Cd5S4Te2Zn (space group Cm) | PET-MAD-S 1.6+D3(BJ) (machine-learned potential) | heat of formation: -0.74 eV/atom
lime (calcia), +3.6% shear strain between [110] and [001] | WC | calculated direct band gap: 3.868 eV [observed: unstrained CaO (Fm-3m): smallest direct gap = 7.08 eV (assigned to Γ though others put the least direct gap at X, at an unstated temperature)]
AlB4N5 (space group R3m), at 10 GPa | PBEsol (remark: without LO-TO splitting) | highest optical phonon frequency at Γ: 1277 cm-1
MoO8PbSrW (space group I-4) | BEEF-vdW | lowest zone-center optical phonon frequency (negative if imaginary): 58.99 cm-1
C5MoNb2W2 (space group P3m1) | OFR2 | average DOS within approximately ±0.2 eV of the Fermi level: 0.429 states/eV per atom
copper(II) oxide (space group P42/mmc), on the lattice of AgO | MACE-MPA-0 (machine-learned potential) | lowest zone-center optical phonon frequency (negative if imaginary): 108.6 cm-1
B2NiTi2 (space group P4/mbm), on the lattice of Ti2RuB2 | TPSS | average DOS within approximately ±0.2 eV of the Fermi level: 0.871 states/eV per atom
AlCa2Ir2Si (space group P4mm) | PET-MAD-S 1.6 (machine-learned potential) | heat of formation: -0.80 eV/atom
BaAg2Zn (space group R-3m) | HSE06 | calculated band gap: 0.00 eV
GeLi2 (space group Cmcm) | LDA | calculated band gap: 0.00 eV
GeHf2N4 (space group I-42d) | MS-PBEl (remark: doubtful: the cell and its end members may not have kept one structure) | E_mix (ref. Hf3N4 and Ge3N4, both I-43d): 30.23 meV atom⁻¹
BaCa2PAs (space group P4mm) | PBEsol | elastic stiffness c33: 40.86 GPa | elastic stiffness c44: 3.47 GPa | VRH Poisson's ratio: 0.362
Ga2SbSe (space group C2/m) | HSE06 | average volume per atom: 22.0 A^3/atom
Mg2SeTe (space group R-3m) | PBEsol on HSE06 bands+SOC | directionally averaged electron mobility at 300 K: 176.4 cm²/Vs | μn (⊥ c, T = 300 K): 178.1 cm²/Vs | μe,∥c (300 K): 173.0 cm²/Vs | direction-averaged hole drift mobility at 300 K: 60.58 cm²/Vs | μh in the basal plane at 300 K: 87.15 cm²/Vs | hole mobility along the c axis at 300 K: 7.458 cm²/Vs
SeTe2 (space group R3m), -2.4% biaxial strain in the (0001) plane | mTASK | calculated band gap: 0.90 eV
RhCd2 (space group P4/mmm) | r2SCAN | average volume per atom: 20.7 A^3/atom
CdS4W (space group I41/a) | PBEsol (remark: doubtful: it relaxed to a cell whose proportions differ from the given one's by over 8%) | average volume per atom: 25.3 A^3/atom
ordered Ge0.5Si0.5C (space group R3m) | PET-OMat-S (machine-learned potential) | average volume per atom: 11.8 A^3/atom
LaMgZn (space group P-62m) | LDA | heat of formation: -0.24 eV/atom
TiNi3 (space group Pm-3m), on the lattice of TiRh3 | PET-OMat-S (machine-learned potential) (remark: without LO-TO splitting) | highest optical phonon frequency at Γ: 154 cm-1
BKO4Ti (space group I-4) | DD-r²SCANH | calculated band gap: 7.49 eV
Ba3V2O8 (space group R-3m), -1% biaxial strain in the (0001) plane | BLYP | average volume per atom: 16.8 A^3/atom [observed: unstrained Ba3V2O8 (R-3m): volume = 15.88 Å³/atom (diffraction)]
AsGeLi (space group R-3m) | HSE06 | calculated direct band gap: 0.174 eV
AsBe2Na2P (space group C2/m) | r2SCAN | average volume per atom: 17.9 A^3/atom